Calculated properties

Compound  Space group  Case  lab value  Theory  Result
PbMnO3  P63mc  -  -  r2SCAN+U  density 7.46 g/cm³; energy above competing phases 88 meV/atom
rubidium hexafluorobismuthate  No. 148  -  -  G0W0 with spin-orbit coupling  calculated band gap 7.4 eV
K3AuGe4  Pmmn  -  volume 30.13 Å³/atom (diffraction)  DFT-PBE  volume 32 Å³ per atom
Cu2YLaGe2  No. 164  element: H  -  DFT-r2SCAN  calculated band gap once filled with H 0.00 eV